Computed values

When Cs2Se in Pnma is calculated with HSE06@PBE, the theoretical minimum vertical band gap is 2.665 eV.
We ran HSE06@PBE on Al3PAs2 in P3m1 and found that its theoretical minimum vertical band gap is 2.966 eV.
When rhombohedral CsO3Br in R3m is calculated with DFT (PBE), the theoretical minimum vertical band gap is 4.180 eV.
When NaLiTaNbO6 in R3 (+1.5% biaxial strain in the (0001) plane, other dimensions held) is calculated with DFT (PBE), the theoretical minimum vertical band gap is 3.211 eV.
When trigonal In2GaAl3N6 in P3m1 is calculated with GW (G0W0@PBE), the theoretical minimum vertical band gap is 3.434 eV.
We ran HSE06+D3(BJ) on rhombohedral Mg2CdHg3O6 in R3 and found that its theoretical minimum vertical band gap is 0.725 eV.
We ran r2SCAN meta-GGA on shcherbinaite (V2O5) (-3.6% biaxial (001) strain at constant perpendicular cell length) and found that its theoretical minimum vertical band gap is 2.316 eV. When unstrained V2O5 (Pmmn) is measured, the smallest direct gap is 2.3 eV (powder, diffuse reflectance).
We ran HSE06 hybrid DFT on hexagonal NaSnP in P6_3mc and found that its theoretical minimum vertical band gap is 1.660 eV.
When monoclinic InGa5P3As3 in Pm ([100] axis strained by -4.5%, remaining dimensions unchanged) is calculated with HSE06@PBE, the theoretical minimum vertical band gap is 1.659 eV.
When Hg4MgSeTe4 in I-4 is calculated with r2SCAN meta-GGA, the theoretical minimum vertical band gap is 0.152 eV.
When Ag3AsO3 in R3c is calculated with PBE0@PBE, the theoretical minimum vertical band gap is 3.982 eV.
We ran DFT (PBEsol) on trigonal Ge3SiC4 in P3m1 and found that its theoretical minimum vertical band gap is 1.460 eV.
We ran HSE06@PBE on hexagonal Ge2Sb2Te5 (+3.6% [0001]/[1-100] shear strain) and found that its theoretical minimum vertical band gap is 0.503 eV. In the lab, unstrained Ge2Sb2Te5 (hexagonal, P-3m1) shows an optical gap of 0.5 eV.
We ran PBE0@PBE on trigonal In2GaN3 in P-3m1 ((10-10) plane strained biaxially by +1.5%) and found that its theoretical minimum vertical band gap is 2.191 eV.
When hexagonal SrTiO3 in P6_3/mmc is calculated with DFT (PBEsol), the theoretical minimum vertical band gap is 1.823 eV. In experiments on SrTiO3 (cubic perovskite), the smallest direct gap is 3.75 eV (Γ-Γ).
We ran DFT (PBE) on SiO2 in Fd-3m (-2.4% uniaxial strain along [001]) and found that its theoretical minimum vertical band gap is 5.340 eV. In the lab, unstrained SiO2 (P42/mnm) shows an optical gap of 8.75 eV (single crystal, 290 K, optical absorption threshold).
We ran PBE0@PBE on a sheet of InTe (on the lattice of InSe) and found that its theoretical minimum vertical band gap is 2.946 eV.
We ran PBEsol0 on trigonal ScIn2GaN4 in P3m1 and found that its theoretical minimum vertical band gap is 2.205 eV.
When a free-standing 2D crystal of LiNbCl6 is calculated with HSE06@PBE, the theoretical minimum vertical band gap is 3.866 eV.
When trigonal Al6PAs2Sb3 in P3m1 is calculated with DFT-LDA, the theoretical minimum vertical band gap is 0.465 eV.
We ran DFT (PBE) on quartz-type GeO2 ((0001) plane strained biaxially by +2.4%) and found that its theoretical minimum vertical band gap is 3.117 eV. When unstrained GeO2 (hexagonal, quartz type, P3121) is measured, the band gap is 6.6 eV.
We ran HSE06@PBE on monoclinic HfO2 in P2_1/c and found that its theoretical minimum vertical band gap is 5.990 eV. In the lab, it shows a smallest direct gap of 5.61 eV (monoclinic, powder, 300 K, diffuse reflectance).
When 2H-WSe2 ((0001) plane strained biaxially by +0.75%) is calculated with PBE0, the theoretical minimum vertical band gap is 2.748 eV. Measurements on unstrained WSe2 (2H, P63/mmc) find a smallest direct gap of 1.71 eV (77 K, A exciton transition energy, exciton binding not added).
We ran r²SCAN0 on monoclinic TiWO5 in Pm and found that its theoretical minimum vertical band gap is 3.534 eV.
When rhombohedral InGaAl2O6 in R3 ((0001) plane strained biaxially by -1.2%) is calculated with SCAN, the theoretical minimum vertical band gap is 3.853 eV.
We ran MS2 on rhombohedral InPO3 in R3m ([11-20] axis strained by +1.5%, remaining dimensions unchanged) and found that its theoretical minimum vertical band gap is 1.359 eV.
When cubic perovskite BaTiO3 (under uniaxial strain of -2.4% in the [110] direction) is calculated with RPBE, the theoretical minimum vertical band gap is 1.784 eV. As measured, unstrained BaTiO3 (Pm-3m) has a band gap of 3.41 eV (thermal gap from high-temperature equilibrium conductivity (above 600 C), conductivity minimum vs PO2).
We ran HSE06 hybrid DFT on tetragonal BaSr2Hf3O9 in P4/mmm and found that its theoretical minimum vertical band gap is 5.567 eV.
When monoclinic W3MoS4Se4 in Cm ((100) plane strained biaxially by -0.8%) is calculated with PBE0@PBE, the theoretical minimum vertical band gap is 2.430 eV.
We ran DFT (PBEsol) on a free-standing 2D crystal of In8Te4Se3S (biaxially strained in plane by +1.5%) and found that its theoretical minimum vertical band gap is 1.088 eV.
We ran HSE06@PBE on monoclinic In2GaAlN4 in Cm (under uniaxial strain of +0.75% in the [100] direction) and found that its theoretical minimum vertical band gap is 1.731 eV.
We ran HSEsol on cubic In3GaP4 in P-43m and found that its theoretical minimum vertical band gap is 1.598 eV. When In0.75Ga0.25P (P63mc) is measured, the band gap is 1.6 eV (nanostructure, 10 K, photoluminescence assigned to band-to-band emission).